| crystal | symmetry | system | functional | remark | result | experiment |
|---|---|---|---|---|---|---|
| NbSeTe | No. 186 | 2D sheet, 3-layer | DFT-LDA | - | DOS near EF (about ±0.2 eV) 1.027 states/eV per atom | - |
| Na2TaNbO6 | R3 | Cd substituting for Na (site 2 of 2), 1 in 6 | HSE | - | theoretical widest DOS gap near the Fermi level EF 3.689 eV; theoretical E_LUMO − E_HOMO 0.000 eV | - |
| Bi2ZrWO8 | No. 5 | - | RPBE | - | theoretical widest DOS gap near the Fermi level EF 2.157 eV; theoretical E_LUMO − E_HOMO 2.157 eV | - |
| (10-10)-oriented Zr2TaC3 surface | No. 164 | 8.4 Å thick | PET-OMat-S (machine-learned potential) | - | E_surf 3.06 J/m² | - |
| CdZn5O6 | No. 156 | Ni(Zn) (site 1 of 5), 1 out of 15 | GGA-PBE | doubtful: the moment doesn't fit the electron count, so bands are partly filled on this k-mesh | cell spin magnetic moment 2.251 Bohr magnetons; highest spin magnetic moment among all atomic sites 1.561 Bohr magnetons | - |
| (0001)-oriented Mn3Sn surface | No. 194 | 8.6 Å thick | GGA-PBE | - | E_surf 1.50 J/m² | - |
| chromium(III) tantalate | No. 65 | - | PET-OMat-S (machine-learned potential) | - | cell volume per atom 11.3 A^3/atom | - |
| TiCrC2 | R-3m | (10-10) surface, 3.4 Å film | GGA-PBE | doubtful | DOS near EF (about ±0.2 eV) 0.866 states/eV per atom | - |
| (11-20)-oriented aluminium monoxycarbide surface | No. 187 | 5.2 Å thick | r²SCAN | - | ionization energy 4.96 eV | - |
| FeB-type TiSi | Pnma | Ni substituting for Ti, 1 in 16 | GGA-PBE | - | substitution energy 2.12 eV | - |
| (010)-oriented AgAu2 surface | No. 71 | 4.1 Å thick | GGA-PBEsol | - | DOS near EF (about ±0.2 eV) 0.329 states/eV per atom | - |
| (010)-oriented digold trisulfide surface | No. 43 | 7.1 Å thick | GGA-PBEsol | - | film thickness (nucleus to nucleus) 6.627 Å | - |
| CaCd2P2 | No. 164 | Sn(P), 1 out of 12 | GGA-PBEsol | - | theoretical widest DOS gap near the Fermi level EF 0.464 eV; theoretical E_LUMO − E_HOMO 0.000 eV | undoped CaCd2P2 (P-3m1): band gap = 1.58 eV (powder, photoluminescence) |
| (11-20)-oriented NiCu2Al4 surface | No. 160 | 4.1 Å thick | r2SCAN+rVV10 | doubtful: it includes the strain energy of another functional's geometry | E_surf 1.58 J/m² | - |
| Ni2In3 | P-3m1 | (10-10) surface, 3.8 Å film | DFT-LDA | - | DOS near EF (about ±0.2 eV) 0.843 states/eV per atom | - |
| ZrGe3Si2N8 | Imm2 | Ga substituting for Ge (6-fold site), 1 in 6 | GGA-PBE | doubtful: the moment doesn't fit the electron count, so bands are partly filled on this k-mesh | cell spin magnetic moment 0.839 Bohr magnetons; highest spin magnetic moment among all atomic sites 0.119 Bohr magnetons | - |
| (110)-oriented B2 ScAl surface | - | 11.8 Å thick | r²SCAN | - | DOS near EF (about ±0.2 eV) 0.523 states/eV per atom | - |
| dicobalt germanide | No. 62 | As(Ge), 25% As doping | GGA-PBEsol | - | cell parameter a 4.989 Å; unit-cell parameter b 3.754 Å; cell parameter along the c axis 7.126 Å; mean dopant–neighbour distance over the 10 closest atoms 2.433 Å; change in cell volume per atom 0.362 % | - |
| NbWSSe3 | No. 156 | neutral V(Nb), supercell of 24 atoms | r²SCAN | - | DOS near EF (about ±0.4 eV) 0.287 states/eV per atom | - |
| TiNiSi4 | No. 166 | neutral Si(Ti), vs. pure elements, 24 atoms/cell | WC | doubtful: it includes the strain energy of another functional's geometry | E_form 3.24 eV | - |
| boron nitride | No. 187 | 2D sheet, 2-layer | HSEsol | - | theoretical direct gap Eg,dir 5.914 eV | BN (hexagonal (layered), P63/mmc): smallest direct gap = 6.42 eV (film, 300 K, photocurrent excitation spectroscopy) |
| high-temperature clinoenstatite (magnesium metasilicate) | - | - | GGA-PBE | - | formation energy -2.83 eV atom⁻¹ | MgSiO3 (I): formation enthalpy = -1548.9 kJ/mol, or -3.2107 eV/atom (298.15 K, HF solution calorimetry) |
| 3R-tungsten(IV) sulfide | - | 2D sheet, 3-layer | r2SCAN+D3(BJ) | - | theoretical band gap 1.31 eV | WS2 (R3m): optical gap = 2.0 eV (nanostructure, 1 layer, 295 K, photoluminescence) |
| TaNb3S8 | Cmmm | (100) surface, 12.7 Å film | r²SCAN | - | work function Φ 5.07 eV | - |